Calculated properties

- Hf4C2SbP (P-6m2): PBEsol ρ(300 K) 55 micro-ohm cm
- Ba4Pt (Pm-3m): r²SCAN ρ(300 K) 33 micro-ohm cm
- SrY3Zn2 (P4/mmm), lattice parameters set to SrCa3Zn2 values: r²SCAN ρ(300 K) 98 micro-ohm cm
- BaZnGa2Al (I-4m2): r²SCAN ρ(300 K) 27 micro-ohm cm
- ditungsten nitride (W2N) (Pnnm), lattice parameters set to Nb2N values: PBEsol ρ(300 K) 52 micro-ohm cm [experiment: unstrained W2N (β, Fm-3m): resistivity 71 μΩ cm (298 K)]
- CaPdAg4 (F-43m): PBEsol ρ(300 K) 13 micro-ohm cm
- cobalt monoboride (CoB) (I41/amd): PBEsol ρ(300 K) 44 micro-ohm cm [experiment: CoB (Pnma): resistivity 76 μΩ cm (298 K)]
- NbW (Cmme): r²SCAN ρ(300 K) 8 micro-ohm cm
- Zr2AuGa (I4/mmm): PBEsol ρ(300 K) 28 micro-ohm cm
- cubic rhenium trioxide, uniaxial strain ε = +0.5% along [111]: r²SCAN ρ(300 K) 6 micro-ohm cm [experiment: unstrained ReO3 (Pm-3m): resistivity 9.2 μΩ cm (295 K)]
- dinickel germanide (Ni2Ge) (Pmmn): r²SCAN ρ(300 K) 14 micro-ohm cm
- SrMgCu2 (R-3m): PBEsol ρ(300 K) 10 micro-ohm cm
- CaPdRhGe2 (I-4m2): PBEsol ρ(300 K) 25 micro-ohm cm
- HfTaNbMo3 (Cmm2), lattice parameters set to TiTaNbMo3 values: PBEsol ρ(300 K) 11 micro-ohm cm
- Ti7NbC4 (R3m): PBEsol (remark: doubtful) ρ(300 K) 67 micro-ohm cm
- ScHfRuCu (F-43m): PBEsol ρ(300 K) 17 micro-ohm cm
- titanium nitride (TiN), +2.4% equibiaxial strain in (111), other strain components zero: r²SCAN ρ(300 K) 22 micro-ohm cm [experiment: unstrained TiN (face-centred cubic, Fm-3m): resistivity 25 μΩ cm (298 K)]
- V3Ag (Cmmm), lattice parameters set to V3Zn values: r²SCAN ρ(300 K) 26 micro-ohm cm
- Pt2Cu (I4/mmm): PBEsol ρ(300 K) 10 micro-ohm cm
- LaAuZn2Ge (Imm2): PBEsol ρ(300 K) 21 micro-ohm cm
- TiNiSi4 (P4/mmm), (100) biaxial strain, ε = -0.8%: PBEsol ρ(300 K) 15 micro-ohm cm
- Y3AuNiCuAl3 (P-6): PBEsol ρ(300 K) 39 micro-ohm cm
- SrMgAl3 (I-4m2): PBEsol ρ(300 K) 15 micro-ohm cm
- PtAl7 (Fm-3m): PBEsol ρ(300 K) 11 micro-ohm cm